formula  symmetry  system  functional  remark  computed E_g [eV]  expt.
AgP2  P21/c  -  HSE  -  1.17  -
Bi2Sr4O  I4mm  start: r²SCAN  GW (G₀W₀@r2SCAN)  -  1.91  -
spinel In2MgSe4  -  -  DD-RSH-CAM with spin-orbit coupling  -  2.14  -
Ga3TlO6  Cm  -  HSE  -  2.67  -
ThCeO4  I41/amd  -  HSE  -  3.50  -
BiK  P212121  -  HSE  -  0.90  -
ZnICl  Pna21  -  r²SCAN  -  3.72  -
Mg2CaAs2  P-3m1  -  HSE  -  1.91  -
SnSbSe2Cl  R3m  -  HSE  -  1.18  -
V2O5  Cmcm  -  DD-r2SCANH  -  0.76  V2O5 (Pmmn): band gap = 2.06 eV (powder, diffuse reflectance)
ScBr3  R-3  -  HSE  -  4.17  optical gap = 3.5 eV (p to d band edge, approximate, optical absorption)
RhYSr3O6  R-3c  -  r²SCAN  -  2.63  -
ScCsI3  P63/mmc  -  r2SCAN+rVV10  -  0.10  -
Pb2OSe  P21/m  -  rev-vdW-DF2  -  1.15  -
Y2O4  P-3m1  -  HSE  -  4.79  -
FeAsSe  P21/c  -  HSE  -  1.14  band gap = 0.6 eV (arsenopyrite type, ceramic, thermal gap, from resistivity at 600-900 K, resistivity vs temperature)
wurtzite-stannite HgCu2SiSe4  -  -  HSE06 with spin-orbit coupling  -  1.00  -
LiNdTi2O6  Pbcm  -  HSE  4f levels left out  4.24  -
TiZrPb2O6  R3  -  HSE  -  3.75  -
Ta4ScC5  I4/m  -  r²SCAN  -  0.00  -
stishovite (SiO2)  -  -  HSE  -  7.66  optical gap = 8.75 eV (single crystal, 290 K, optical absorption threshold)
Cu4ZrTe4  P-43m  -  HSE  -  2.05  -
HgCsP  Cmcm  -  DD-r2SCANH with spin-orbit coupling  -  1.37  -
ZrGeTe3Se  P21/m  -  r2SCAN+rVV10  -  0.11  -